Calculations on B1 PuTe with MACE-MPA-0 (machine-learned potential) yield a V/N of 31 Å^3/atom. In experiments on it, the volume is 29.55 Å³/atom (diffraction). Calculations on a (110) film of BeGeN2 (about 7 Å thick (on the ordered crystal's own axes), with Mg for the outermost Be) with DFT-PBEsol yield an electron affinity (EA) of 3.1 eV. With DFT (r2SCAN), we obtain for Cu2RhSe4 (001) (P2/m, monoclinic) (17.1 Å film) a density of electronic states g(E) within roughly 0.2 eV on either side of the Fermi level of 0.400 states/eV per atom. With r2SCAN+D3(BJ)-ATM, we obtain for neutral O in an interstitial position in Rh2CuAgAl8 (P-1, triclinic) (24-atom cell, from the pure elements) (remark: doubtful: it includes the strain energy of another functional's geometry) a defect formation enthalpy ΔH_f of -3.1 eV. With DFT-PBEsol, we obtain for MgLaGa2Al (100) (I-4m2, tetragonal) (10.8 Å film) a surface energy γ of 1.2 J m⁻². Calculations on substitutional Cl on the O site (5-fold site) in YVO3 (Pnma, orthorhombic) (1 in 24) with r2SCAN+rVV10 (remark: doubtful: it includes the strain energy of another functional's geometry) yield a substitutional energy of 4.0 eV. Calculations on a neutral vacancy on the Cd sublattice (site 3 of 5) in PbCd5S3Se3 (Cm, monoclinic) (36-atom cell) with r2SCAN0 yield a cell spin magnetic moment of 2 Bohr magnetons and a maximum local spin moment of 0.219 Bohr magnetons. Calculations on TaTiV3W (R3m, rhombohedral) with RPA@r2SCAN yield an excess enthalpy over a mechanical mixture of R-3m Ta2V3W and R-3m Ti2V3W of 1.530 meV atom⁻¹.